In experiments on unstrained LaAlO3 (R-3c), the band gap is 5.6 eV (single crystal, optical measurement).
Q: What does GW (G₀W₀@PBE) give for cubic LaAlO3 [Pm-3m, #221] ([110] axis strained uniaxially by +2%)?
A: The theoretical VBM–CBM gap is 4.46 eV.

Measurements on W (Im-3m) find a shear modulus of 160 GPa (isotropic-solid value), a Young's modulus of 411 GPa (fiber), a C11 of 523 GPa (single crystal, 293 K) and a C12 of 204.5 GPa (single crystal, 300 K, adiabatic).
Task: estimate the PBE result for W.
Answer: electronic density of states near the Fermi level (within about 0.2 eV) 0.448 states/eV per atom, Fermi velocity averaged over the Fermi surface 7.875 10⁵ m/s, GH 149.0 GPa, VRH-averaged elastic modulus E 384.1 GPa, C11 514.6 GPa and C12 197.5 GPa

Task: estimate the LDA result for La2Ag4InGa [R-3m].
Answer: ΔHf -0.32 eV atom⁻¹

Q: What does optB88-vdW give for monoclinic TiSn2S3Se3 [Cm, #8]?
A: The cell volume per atom is 24.5 Å3/atom.